Computed values

α-tungsten monoboride [I41/amd, no. 141] (at 10 GPa) was studied in revTPSS, where its density of states within about 0.2 eV of the Fermi level equals 0.291 states/eV per atom.

Within HSE, Lu (lutetium) [P63/mmc, no. 194] (-0.75% uniaxial strain along [11-20]) is found to have a density of states within about 0.2 eV of the Fermi level of 1.557 states/eV per atom, a mean Fermi velocity of 3.159 10⁵ m/s, an energy relative to the unstrained cell of 0.278 meV/atom and a uniaxial stress, positive in tension of -0.453 GPa.

MnRhCoGe [F-43m] (+1% uniaxial strain along [111]) was studied in v2-sregTM, where its density of states within about 0.2 eV of the Fermi level equals 0.258 states/eV per atom, its mean Fermi velocity equals 6.352 10⁵ m/s, its spin polarisation near the Fermi level equals 94.49 % and its largest spin moment on one atom equals 3.356 μB.

Within HSE12, Ta2Re [I4/mmm, no. 139] is found to have a density of states within about 0.2 eV of the Fermi level of 0.244 states/eV per atom, a mean Fermi velocity of 9.074 10⁵ m/s, a shear modulus (Hill average) of 156.4 GPa, a Young's modulus (Hill average) of 394.0 GPa, an elastic constant C11 of 522.0 GPa and an elastic constant C12 of 157.1 GPa.

IrNi5 [P-62m, no. 189] was studied in GGA-PBEsol, where its density of states within about 0.2 eV of the Fermi level equals 1.592 states/eV per atom, its spin polarisation near the Fermi level equals -53.71 % and its largest spin moment on one atom equals 0.722 μB.

Within GGA-PBEsol, Rb2PdPtO4 [Amm2, no. 38] (+1.2% biaxial strain in the (100) plane) is found to have a density of states within about 0.2 eV of the Fermi level of 0.787 states/eV per atom, an energy relative to the unstrained cell of 0.705 meV/atom and a mean in-plane stress, positive in tension of 0.659 GPa.

Within LDA, ZrNi2Si2 [I4/mmm, no. 139] (+1% biaxial strain in the (100) plane) is found to have a density of states within about 0.2 eV of the Fermi level of 0.594 states/eV per atom.

Within HSE03, L10 CoPt (-2.25% biaxial strain in the (001) plane) (remark: doubtful: the run may have ended in a false, metastable or unconverged electronic or spin state) is found to have a density of states within about 0.2 eV of the Fermi level of 0.466 states/eV per atom, a spin polarisation near the Fermi level of -47.42 % and a largest spin moment on one atom of 2.438 μB. Measurements on CoPt (P4/mmm) find an ordered moment of 1.7 μB (for Co, on a powder).

Sr6Pt2Au [P-31m, no. 162] was studied in optB88-vdW (remark: doubtful: the k-mesh, or the interpolation on it, may be too coarse), where its density of states within about 0.2 eV of the Fermi level equals 0.490 states/eV per atom.

RuRhCo2Al4 [I4/mmm, no. 139] (+0.75% biaxial strain in the (001) plane) was studied in r²SCAN (remark: doubtful: the average over energy may be far from the value at the Fermi level itself, and can even change the other way), where its density of states within about 0.2 eV of the Fermi level equals 0.243 states/eV per atom.

ordered Hf0.5Zr0.5S0.5Te0.5Se [Pm, no. 6] (-1.5% biaxial strain in the (100) plane) was studied in LDA, where its density of states within about 0.2 eV of the Fermi level equals 0.155 states/eV per atom.

TiCo2IrSi5 [P3m1, no. 156] was studied in r²SCAN, where its density of states within about 0.2 eV of the Fermi level equals 0.485 states/eV per atom.

Within PBEsol+SOC, Mn2FeGe [P4/mmm, no. 123] is found to have a density of states within about 0.2 eV of the Fermi level of 0.646 states/eV per atom, a largest spin moment on one atom of 2.014 μB and a largest orbital moment on one atom, in size of 0.049 μB.

Within GGA-PBEsol, Mn3FeB3C [Pm, no. 6] (+1.6% biaxial strain in the (001) plane) is found to have a density of states within about 0.2 eV of the Fermi level of 0.502 states/eV per atom, a spin polarisation near the Fermi level of -43.43 %, a largest spin moment on one atom of 1.645 μB, an energy relative to the unstrained cell of 6.013 meV/atom and a mean in-plane stress, positive in tension of 7.707 GPa.

Within revTPSS, LuNiZn4 [F-43m, no. 216] is found to have a density of states within about 0.2 eV of the Fermi level of 0.604 states/eV per atom.

Within LDA, ScAgZn6 [P4/mmm, no. 123] is found to have a density of states within about 0.2 eV of the Fermi level of 0.290 states/eV per atom.

NiSi (nickel monosilicide) [Pmmn, no. 59] was studied in LAK, where its density of states within about 0.2 eV of the Fermi level equals 0.253 states/eV per atom and its mean Fermi velocity equals 6.126 10⁵ m/s.

tetragonal rutile vanadium dioxide was studied in MS-B86bl, where its density of states within about 0.2 eV of the Fermi level equals 0.437 states/eV per atom, its spin polarisation near the Fermi level equals 100 % and its largest spin moment on one atom equals 1.124 μB.

Zr2Nb2B3 [C2/m, no. 12] (on the lattice of Zr2Nb2C3) was studied in r2SCAN+rVV10, where its density of states within about 0.2 eV of the Fermi level equals 0.493 states/eV per atom.

Ag8Sn [I4/mmm, no. 139] was studied in LAK (remark: doubtful), where its density of states within about 0.2 eV of the Fermi level equals 0.223 states/eV per atom.

Within r²SCAN, Co3NP [Cmcm] is found to have a density of states within about 0.2 eV of the Fermi level of 0.297 states/eV per atom, a shear modulus (Hill average) of 110.1 GPa, a Young's modulus (Hill average) of 290.2 GPa, a Poisson's ratio (Hill average) of 0.318, a longitudinal speed of sound in a polycrystal of 7.281 km/s and a transverse speed of sound in a polycrystal of 3.761 km/s.

Ta4V5 [I4/mmm, no. 139] was studied in HSE, where its density of states within about 0.2 eV of the Fermi level equals 1.205 states/eV per atom.

Sr2HfNbS6 [P4/mmm] was studied in LDA, where its density of states within about 0.2 eV of the Fermi level equals 0.230 states/eV per atom.

Fe6AlSi [P4/mmm, no. 123] was studied in r²SCAN, where its density of states within about 0.2 eV of the Fermi level equals 0.440 states/eV per atom, its spin polarisation near the Fermi level equals 6.40 %, its shear modulus (Hill average) equals 69.63 GPa, its Young's modulus (Hill average) equals 182.9 GPa, its elastic constant C11 equals 196.5 GPa and its elastic constant C12 equals 144.5 GPa.